Calculated properties

Compound & Symmetry & Case & Functional & Result & experimental value \\
\hline
CaPSY & P4/mmm, No. 123 & under biaxial strain of -2.4% in the (100) plane & DFT-PBEsol & volume 21 Å³ per atom & - \\
MoReS4 & P-6m2, No. 187 & P = 2 GPa & PBE+D3(BJ) & volume 16 Å³ per atom & - \\
AsBrCuZn & - & free-standing 2D crystal & DFT-PBE & density of states within about 0.2 eV of the Fermi level 0.240 states/eV per atom & - \\
Ti & Fm-3m & - & CHGNet 0.3.0 (machine-learned potential) & shear modulus (Hill average) 6.05 GPa; Young's modulus (Hill average) 17.72 GPa; elastic constant C11 87.81 GPa; elastic constant C12 81.30 GPa; elastic constant C44 9.15 GPa; Poisson's ratio (Hill average) 0.465 & Ti (P63/mmc): shear modulus = 43.99 GPa (polycrystal, 293 K, resonant ultrasound spectroscopy), Young's modulus = 107 GPa (>99% pure), Poisson's ratio = 0.34 (>99% purity) \\